compound, space group, system, experiment, functional, remark, result
U2PdS4 (uranium palladium sulfide), No. 43, -, -, HSE06, -, theoretical widest gap in the density of states around EF 0.796 eV; theoretical HOMO-LUMO energy gap ΔEHL 0.796 eV; largest local magnetic moment (spin contribution) 1.860 μB
AlScO3 perovskite, -, "As_Sc defect, 1 out of 8", -, DSH, -, theoretical widest gap in the density of states around EF 6.615 eV; theoretical HOMO-LUMO energy gap ΔEHL 6.615 eV
Ca2LaNbO6, Pc, "Mo substituting for Nb, 1 in 4", -, r²SCANh, -, theoretical widest gap in the density of states around EF 2.301 eV; theoretical HOMO-LUMO energy gap ΔEHL 1.541 eV; total magnetization of the cell 1 μB; largest local magnetic moment (spin contribution) 0.590 μB
α-quartz GeO2, No. 152, -, "band gap = 6.6 eV (hexagonal, quartz type)", TASK, -, theoretical widest gap in the density of states around EF 5.475 eV; theoretical HOMO-LUMO energy gap ΔEHL 5.475 eV
Mg3Zn4O7 (magnesium zinc oxide), No. 12, "Mg_Zn[0] defect (site 1 of 2), simulation box of 42 atoms", -, PBEsol+D3(BJ), -, theoretical widest gap in the density of states around EF 2.281 eV; theoretical HOMO-LUMO energy gap ΔEHL 2.281 eV
CaGeO3, No. 148, "V_Ge[0] defect, simulation box of 40 atoms", -, BLYP, -, theoretical widest gap in the density of states around EF 3.236 eV; theoretical HOMO-LUMO energy gap ΔEHL 0.000 eV
AlSb (aluminum antimonide), No. 216, -, band gap = 1.58 eV (indirect), RS-DDH, -, theoretical widest gap in the density of states around EF 1.751 eV; theoretical HOMO-LUMO energy gap ΔEHL 1.751 eV
YSc2Ga3N6, C2/m, -, -, HSE06, -, theoretical widest gap in the density of states around EF 2.601 eV; theoretical HOMO-LUMO energy gap ΔEHL 2.601 eV
CaMg5Se6 (calcium magnesium selenide), No. 12, -, -, DD-PBE0, -, theoretical widest gap in the density of states around EF 3.259 eV; theoretical HOMO-LUMO energy gap ΔEHL 3.259 eV
ordered In0.5Ga0.5Se0.875Te0.125, No. 1, -, -, MS-PBEl, -, theoretical widest gap in the density of states around EF 0.714 eV; theoretical HOMO-LUMO energy gap ΔEHL 0.714 eV
Ga5N2As3, No. 5, -, -, HSE06, -, theoretical widest gap in the density of states around EF 1.061 eV; theoretical HOMO-LUMO energy gap ΔEHL 1.061 eV
MgC2 (magnesium carbide), No. 136, "Re_Mg defect, 1 out of 16", -, r²SCAN0, -, theoretical widest gap in the density of states around EF 2.990 eV; theoretical HOMO-LUMO energy gap ΔEHL 2.990 eV; total magnetization of the cell 1 μB; largest local magnetic moment (spin contribution) 0.588 μB
ordered Ga0.75Al0.25N, No. 121, "Al_Ga[0] defect (site 1 of 2), simulation box of 32 atoms", "Ga0.75Al0.25N (alloy): optical gap = 4.2 eV (film, nanostructure, 10 K, approximate absorption edge, waveguide layer in GaN quantum dot heterostructure, photoluminescence excitation)", HSE06, -, theoretical widest gap in the density of states around EF 3.734 eV; theoretical HOMO-LUMO energy gap ΔEHL 3.734 eV
rhombohedral GaLaO3, -, -, GaLaO3 (Pnma): band gap = 4.4 eV, PBEsol, -, theoretical widest gap in the density of states around EF 3.688 eV; theoretical HOMO-LUMO energy gap ΔEHL 3.688 eV
ZnTe2V2O10, P-1, "neutral Te vacancy, 30-atom cell", -, r2SCAN, -, theoretical widest gap in the density of states around EF 1.615 eV; theoretical HOMO-LUMO energy gap ΔEHL 1.615 eV
KAgF4 (potassium silver fluoride), No. 140, "Au_Ag defect, 1 out of 4", -, HSE06, -, theoretical widest gap in the density of states around EF 3.515 eV; theoretical HOMO-LUMO energy gap ΔEHL 3.515 eV
InGa6As7 (indium gallium arsenide), No. 119, "In_As[0] defect (site 1 of 4), simulation box of 28 atoms", -, HSE06, -, theoretical widest gap in the density of states around EF 0.294 eV; theoretical HOMO-LUMO energy gap ΔEHL 0.000 eV; largest local magnetic moment (spin contribution) 0.000 μB
Cd2Zn2S3Te, R3m, "Se substituting for Te, 1 in 4", -, B3LYP, -, theoretical widest gap in the density of states around EF 1.073 eV; theoretical HOMO-LUMO energy gap ΔEHL 1.073 eV
ordered In0.5Ga0.5P0.5As0.5, No. 3, "V_P[0] defect (site 1 of 2), simulation box of 24 atoms", -, r2SCAN, -, theoretical widest gap in the density of states around EF 0.346 eV
TlAgGeF6, No. 149, -, -, PBEsol, -, theoretical widest gap in the density of states around EF 2.926 eV; theoretical HOMO-LUMO energy gap ΔEHL 2.926 eV
Sc2GeTe4, No. 12, "Pb_Ge defect, 1 out of 5", -, HISS, -, theoretical widest gap in the density of states around EF 1.158 eV; theoretical HOMO-LUMO energy gap ΔEHL 1.158 eV
ordered In0.125Ga0.5Al0.375Se, No. 156, "In_Al[0] defect (site 3 of 3), simulation box of 64 atoms", -, DD-RSH-CAM, -, theoretical widest gap in the density of states around EF 2.210 eV; theoretical HOMO-LUMO energy gap ΔEHL 2.210 eV
tetragonal TiBaO3, No. 99, "Sr_Ba defect, 1 out of 8", TiBaO3 (P4mm): band gap = 3.3 eV (n-type), DSH, -, theoretical widest gap in the density of states around EF 4.372 eV; theoretical HOMO-LUMO energy gap ΔEHL 4.372 eV
MgVO2 (magnesium vanadium oxide), No. 141, "Zr_V defect, 1 out of 8", -, r²SCAN+D3(BJ), -, theoretical widest gap in the density of states around EF 0.205 eV; theoretical HOMO-LUMO energy gap ΔEHL 0.205 eV
Pb7S2Se5, No. 12, "I_S defect, 1 out of 6", -, r2SCAN, -, theoretical widest gap in the density of states around EF 0.646 eV; theoretical HOMO-LUMO energy gap ΔEHL 0.000 eV
In2GaAl3P6 (indium gallium aluminum phosphide), No. 6, "V_Al[0] defect (site 1 of 3), simulation box of 24 atoms", -, DD-r²SCANH, -, theoretical widest gap in the density of states around EF 1.201 eV; theoretical HOMO-LUMO energy gap ΔEHL 0.000 eV; total magnetization of the cell 1 μB; largest local magnetic moment (spin contribution) 0.455 μB
BaPbOsO6, P312, "neutral Ba interstitial, 27-atom cell", -, GW (G0W0 from r²SCAN), -, theoretical widest gap in the density of states around EF 0.683 eV; theoretical HOMO-LUMO energy gap ΔEHL 0.683 eV
NaMgCuF6 (sodium magnesium copper fluoride), No. 149, -, -, HISS, -, theoretical widest gap in the density of states around EF 5.378 eV; theoretical HOMO-LUMO energy gap ΔEHL 5.008 eV; largest local magnetic moment (spin contribution) 1.349 μB
ordered Mg0.4Zn0.6S0.2Se0.8, No. 160, "V_S[0] defect, simulation box of 40 atoms", -, HSE06, -, theoretical widest gap in the density of states around EF 2.260 eV; theoretical HOMO-LUMO energy gap ΔEHL 2.260 eV
ordered Sn0.4Ge0.2Si0.4, No. 1, "Sb_Sn defect (site 2 of 4), 1 out of 12", -, r2SCAN, -, theoretical widest gap in the density of states around EF 0.389 eV; theoretical HOMO-LUMO energy gap ΔEHL 0.000 eV
triclinic WCuO4, -, "Bi_Cu defect, 1 out of 4", undoped WCuO4 (P-1): band gap = 2.3 eV, PBE0, not the ground state; doubtful, theoretical widest gap in the density of states around EF 1.706 eV
LiScTl2F6 (lithium scandium thallium fluoride), No. 225, "Cl_F defect, 1 out of 18", -, HSE06, -, theoretical widest gap in the density of states around EF 5.038 eV; theoretical HOMO-LUMO energy gap ΔEHL 5.038 eV